1. monoclinic CoFeSiSn3 (No. 5): GGA-PBEsol atomic volume 16.4 Å³ per atom
2. cubic AlCo4Nb (No. 216): GGA-PBEsol atomic volume 11.8 Å³ per atom
3. Ti (P6/mmm), +0.75% uniaxial strain along [0001]: GFN1-xTB (tight binding) atomic volume 18.3 Å³ per atom; vs experiment: unstrained Ti (P63/mmc): volume 17.66 Å³/atom (diffraction)
4. CaCu2P (I-4m2): r²SCAN atomic volume 18.1 Å³ per atom
5. tetragonal NbPd2Zn3 (No. 99): r²SCAN atomic volume 14.7 Å³ per atom
6. cubic LiNbOsSi (No. 216): DFT-LDA atomic volume 13.5 Å³ per atom
7. Ge3As4 (P-43m): r²SCAN atomic volume 23.3 Å³ per atom
8. rhombohedral GeSbTe3 (No. 160): rVV10 atomic volume 31.8 Å³ per atom
9. Mg5Au (P4/mmm): r²SCAN atomic volume 20.9 Å³ per atom
10. rhombohedral AgNi4 (No. 166): HSE (remark: doubtful) atomic volume 12.7 Å³ per atom
11. rhombohedral C2InKO6 (No. 148), ε_biax = +1.6% in the (0001) plane: TM atomic volume 13.2 Å³ per atom
12. Pb6HgS6Se (R3m): r²SCAN atomic volume 33.9 Å³ per atom
13. wurtzite ZnTe (P63mc): DFT-LDA atomic volume 26.6 Å³ per atom; vs experiment: volume 27.59 Å³/atom (diffraction)
14. Zr4NiCu3 (P4/mmm): r²SCAN atomic volume 17.0 Å³ per atom
15. rhombohedral GaLiO2 (No. 166): SevenNet-0 (machine-learned potential) atomic volume 11.2 Å³ per atom; vs experiment: GaLiO2 (Pna21): volume 10.75 Å³/atom (diffraction)
16. monoclinic ordered Mg0.25Zn0.5Cd0.25S0.5Se0.5 (No. 6): r²SCAN atomic volume 23.3 Å³ per atom